DFT results

xenotime-type scandium phosphate by QSGW with the vertex → band gap by QSGW with the vertex 8.99 eV, least direct gap by QSGW with the vertex 9.33 eV [measured: optical gap = 7.0 eV (single crystal, excitonic)]
Na$_{2}$ZnS$_{2}$ (No. 72) by HSE → calculated least direct gap 3.49 eV, density 2.74 g/cm³, energy above competing phases 8 meV/atom
ordered Hg$_{0.25}$Cd$_{0.75}$Te(001) slab (No. 121) by r2SCAN+rVV10 → surface energy 0.34 J/m²
Y$_{5}$Ga$_{3}$(11$\bar{2}$1) slab (No. 193) by r²SCAN → surface energy 1.19 J/m²
ThPt2Ge2 (P4/nmm) by r2SCAN, from the optical spectrum → plasma energy of the free electrons 4.23 eV
Ga2GeTe (I-42d) by perturbation theory (r2SCAN) → electronic permittivity, as AMSET was given it 13.6
tantalum arsenide (TaAs) (No. 109) by r²SCAN (remark: only rough, in a semimetal) → ratio of the second-greatest to the greatest of the three principal plasma energies 1
skutterudite cobalt triantimonide by HSE → calculated band gap 0.74 eV [measured: band gap = 0.04 eV (skutterudite, p-type, low-temperature quantum oscillations, Shubnikov-de Haas)]